We ran DFT (PBE) on HfVSi4 in Amm2 (external pressure of 10 GPa) and found that its calculated electronic band gap is 0.00 eV.
When SnSiO4 in Cmmm (biaxial ε_∥ = +0.75%, (001) plane) is calculated with HSE06 hybrid DFT, the calculated electronic band gap is 3.55 eV.
We ran r2SCAN+D3(BJ) on 2H-aluminium nitride and found that its calculated electronic band gap is 5.01 eV. In experiments on it, the band gap is 6.28 eV (hexagonal, 0 K).
When CrNbS4 in Cmmm (under uniaxial strain of +2% in the [001] direction) is calculated with DFT-LDA, the calculated electronic band gap is 0.00 eV.
We ran WC on NiAs-type CrSb in P63/mmc (+2.4% biaxial strain in the (10-10) plane) and found that its calculated electronic band gap is 0.00 eV. Experiment gives unstrained CrSb (P63/mmc) a band gap of 0 eV (metallic, no gap).
When PbGe3O8 in Cmmm (using the PbSn3O8 cell parameters) is calculated with DFT (PBE), the calculated electronic band gap is 0.00 eV.
We ran HSE06@PBE on B1 lead monosulfide ([001], [110] shear strain component = +2.4%) and found that its calculated electronic band gap is 0.69 eV. When unstrained PbS (NaCl type, Fm-3m) is measured, the band gap is 0.42 eV (300 K, direct).
We ran DFT (PBE) on Hf2Zr3Al in R32 and found that its calculated electronic band gap is 0.00 eV.
When RuBN2 in P-6m2 is calculated with r2SCAN meta-GGA, the calculated electronic band gap is 0.00 eV.
We ran DFT-LDA on Bi2SbSe3 in P-3m1 (using the Bi2SbTe3 cell parameters) and found that its calculated electronic band gap is 0.00 eV.
We ran GW (G0W0 from PBE) on CsPbCl2Br in P4/mmm (under uniaxial strain of -2% in the [100] direction) and found that its calculated electronic band gap is 2.56 eV. In the lab, unstrained CsPbCl2Br (alloy, Pnma) shows a band gap of 2.88 eV.
We ran HSE06 hybrid DFT on thortveitite-type dimanganese diphosphate and found that its calculated electronic band gap is 4.55 eV.
When tantalum dioxide fluoride in P42/mmc is calculated with DFT-LDA, the calculated electronic band gap is 1.97 eV. Measurements on TaO2F (perovskite-type with empty A site, Pm-3m) find a band gap of 4.1 eV (powder, diffuse reflectance).
We ran HSE06 hybrid DFT on SnMgTe2 in P-6m2 (external pressure of 2 GPa) (remark: doubtful: the step to a band edge, which was taken from another method's bands, may not hold here) and found that its calculated electronic band gap is 0.00 eV.
When lanthanum silver oxysulfide in P3m1 is calculated with DFT (PBEsol) (remark: doubtful: the gap is so narrow that the bands may be crossed or inverted), the calculated electronic band gap is 0.06 eV.
We ran WC on cubic zirconium(IV) oxide in Fm-3m and found that its calculated electronic band gap is 3.26 eV. In experiments on ZrO2 (Fm-3m), the band gap is 5.8 eV (cubic fluorite, indirect).
When WMoS2Te2 in Cm (+1.5% biaxial strain in the (100) plane) is calculated with HSE06@PBE, the calculated electronic band gap is 1.07 eV.
We ran DFT (PBE) on Y3InN4 in Cmmm and found that its calculated electronic band gap is 0.89 eV.
We ran HSE06 hybrid DFT on Al2SbBi in R3m and found that its calculated electronic band gap is 1.08 eV.
When Cs2CdSeSO6 in R-3m (R-3m-type order, 100% pairs of dissimilar atoms) is calculated with PBE0, the calculated electronic band gap is 5.62 eV.
When L12 Ni3Fe (external pressure of 2.5 GPa) is calculated with WC, the calculated electronic band gap is 0.00 eV.
We ran HSE06@PBE on LaAlO3 in Imma and found that its calculated electronic band gap is 5.48 eV. As measured, LaAlO3 (perovskite) has a band gap of 5.6 eV (d-state bandgap).
We ran SCAN on PbSrHfSnO6 in Pmmm (at 12 GPa) and found that its calculated electronic band gap is 3.87 eV.
When Cd4S3Te in Cm is calculated with AM05, the calculated electronic band gap is 0.48 eV.
We ran DFT (PBEsol) on Hf2TiN3 in Immm (-3% biaxial strain in the (010) plane) and found that its calculated electronic band gap is 0.00 eV.
We ran SCAN on TaPbS2 in P63/mmc (-2.4% biaxial strain parallel to (0001), zero out-of-plane strain) and found that its calculated electronic band gap is 0.00 eV. In experiments on unstrained TaPbS2 (P63/mmc), the band gap is 0 eV (a metal, no gap).
When MgZnO2 in P-4m2 ([100], [001] shear strain component = +4.5%) is calculated with r2SCAN meta-GGA, the calculated electronic band gap is 2.35 eV. Experiment gives Mg0.5Zn0.5O (alloy) a band gap of 4.5 eV (film).
When GeSi2N4 in Pm (under uniaxial strain of +1.6% in the [100] direction) is calculated with HSE06@PBE, the calculated electronic band gap is 5.18 eV.
We ran vdW-DF-cx on Hf3Ti3N4 in R32 (at 8 GPa) and found that its calculated electronic band gap is 0.00 eV.
We ran DFT (PBE) on ZrTiSi4 in C2/m (biaxial ε_∥ = +1.6%, (100) plane) and found that its calculated electronic band gap is 0.00 eV.
We ran HSE06 hybrid DFT on NaLiCr2F8 in Immm and found that its calculated electronic band gap is 5.06 eV.
We ran GLLB-SC on AgCuCl2 in P3m1 (external pressure of 6 GPa) and found that its calculated electronic band gap is 1.96 eV.